Computed values

CdMnZnSe3 (Imm2) by AM05 (remark: not the ground state) => maximum site-projected spin moment 4.141 Bohr magnetons
CoCdCr4O8 (F-43m) by DFT-HSE06 (remark: not the ground state) => maximum site-projected spin moment 2.919 Bohr magnetons
La2ScTiO6 (P4/mmm) by DFT-PBE => maximum site-projected spin moment 0.263 Bohr magnetons
NiMn3Te4 (C2/m) by HSE03 => maximum site-projected spin moment 4.359 Bohr magnetons
LiVP3O10H (C2) by HSEsol => maximum site-projected spin moment 1.530 Bohr magnetons
MnTe (P63/mmc), under an applied pressure of 4 GPa by DFT-HSE06 => maximum site-projected spin moment 4.153 Bohr magnetons; vs measured: MnTe (P63/mmc): ordered moment = 4.62 μB (for Mn, at 2 K, by neutron diffraction, on a single crystal)
Y2Mn2O7 (Fd-3m), ↑↓↑↓ spin stacking of (001) planes by LDA+U => maximum site-projected spin moment 2.943 Bohr magnetons
Ir2MnF12 (I-42d) by DFT-r2SCAN => maximum site-projected spin moment 4.570 Bohr magnetons
Ba4FeNiO8 (Pc), +2.25% biaxial strain in the (001) plane by HSEsol => maximum site-projected spin moment 2.975 Bohr magnetons
SrY2CoO5 (Immm), spins alternating (110) planes by DFT-HSE06 => maximum site-projected spin moment 2.421 Bohr magnetons
LaMnF7 (P21) by DFT-r2SCAN => maximum site-projected spin moment 2.800 Bohr magnetons
Gd3Pd7P4 (C2/m) by PBE+U => maximum site-projected spin moment 6.900 Bohr magnetons
Li2FeO3 (Cmc21), +2% biaxial strain in the (100) plane by DFT-PBEsol => maximum site-projected spin moment 2.689 Bohr magnetons, strain energy 3.659 meV per atom, average in-plane stress (σxx + σyy)/2 (tensile > 0) 3.125 GPa
Hf2TiVO8 (P2), -1.2% [010] uniaxial strain by DFT-PBEsol => maximum site-projected spin moment 0.934 Bohr magnetons, strain energy 0.831 meV per atom, uniaxial normal stress (compression negative) -1.676 GPa
Eu3GaO (Pm-3m) by r2SCAN+rVV10 => maximum site-projected spin moment 6.533 Bohr magnetons
ThDy (Pm-3m) by DFT-PBEsol (remark: not the ground state) => maximum site-projected spin moment 4.699 Bohr magnetons
LiCr3O8 (Pnnm), +2% [001] uniaxial strain by DFT-r2SCAN (remark: not the ground state) => maximum site-projected spin moment 2.306 Bohr magnetons, strain energy 2.587 meV per atom, uniaxial normal stress (compression negative) 3.611 GPa
CaMnSSe (Cm) by DFT-PBE => maximum site-projected spin moment 4.648 Bohr magnetons
YFe2B (P6222) by DFT-PBE => maximum site-projected spin moment 1.790 Bohr magnetons
Cs2Ni3SnF12 (R-3m) by DFT-r2SCAN => maximum site-projected spin moment 1.760 Bohr magnetons
Ca2FeO3Cl, isolated sheet, +2% equibiaxial in-plane strain by DFT-PBEsol => maximum site-projected spin moment 3.287 Bohr magnetons
HFeO2 (P-1) by r2SCANh => maximum site-projected spin moment 4.131 Bohr magnetons; vs measured: HFeO2 (α (goethite), Pnma): ordered moment = 4 μB (for Fe)
PbMnSe2 (I41/amd), fixed CaMnSe2 cell by DFT-PBE => maximum site-projected spin moment 4.177 Bohr magnetons
NiBr2 (R-3m) by rev-vdW-DF2 => maximum site-projected spin moment 1.324 Bohr magnetons; vs measured: ordered moment = 2 μB (CdCl2 type, for Ni)